GGA-PBE predicts that HfTaO4 (space group R-3m) (-1.5% uniaxial strain along [0001]) has a lattice constant a of 3.570 Å, a lattice constant c of 17.38 Å, a density of 11.00 g/cm³, a mean distance to the nearest neighbour of 2.169 Å, a shortest distance from Ta to its first shell of neighbours of 2.158 Å and a longest distance from Ta to its first shell of neighbours of 2.177 Å. GGA-PBEsol predicts that a freestanding sheet of Mo1 Te4 W1 has an electron affinity of 3.66 eV. GW (G0W0@PBE) predicts that Ge1 O4 Si1 (space group Cmmm, #65) has a calculated smallest direct gap of 4.690 eV. rVV10 predicts that Mo2Ti2CN3 (space group R3m) (on the lattice of Zr2Ti2CN3) has a density of states within about 0.2 eV of the Fermi level of 0.517 states/eV per atom. PBE+D3(BJ) predicts that InGa3TeSe3 (space group P3m1) (-1.6% biaxial strain in the (0001) plane) has a lattice constant a of 3.855 Å, a lattice constant c of 16.46 Å, a density of 5.397 g/cm³, a mean distance to the nearest neighbour of 2.545 Å, a shortest distance from Se to its first shell of neighbours of 2.499 Å and a longest distance from Se to its first shell of neighbours of 2.624 Å. GGA-PBE gives Hf1 Mg1 O7 Si2 (space group C2, #5) (-3% [010] uniaxial strain) a volume of 11.6 Å³/atom. PET-OMat-S (machine-learned potential) gives Co1 Ni2 Si6 (space group P-3m1, #164) (-0.5% (0001) biaxial strain) a volume of 13.0 Å³/atom. PBE+U gives Cr3 Cu1 Lu1 O8 (space group P3m1, #156) a largest spin moment on one atom of 2.660 μB. SevenNet-l3i5 (machine-learned potential) gives Co1 Mo2 Ru3 (space group Cm, #8) a lowest optical phonon at the zone centre (negative if imaginary) of 72.34 cm⁻¹. In experiments on unstrained NiS (R3m), the highest zone-centre phonon is 370 cm⁻¹ (Raman). GGA-PBEsol gives α-NiS (space group P6<sub>3</sub>/mmc, #194) (+1% (0001) biaxial strain) (remark: without LO-TO splitting) a highest zone-center phonon of 287 cm-1. GGA-PBE predicts that Li2BC2 (space group I4/mmm) has a density of states within about 0.2 eV of the Fermi level of 0.286 states/eV per atom. When unstrained CdCl2 (R-3m) is measured, the volume is 24.94 Å³/atom (diffraction). rev-vdW-DF2 predicts that CdCl2 (space group R-3m) (+0.75% biaxial strain in the (0001) plane) has a volume of 25.1 Å³/atom.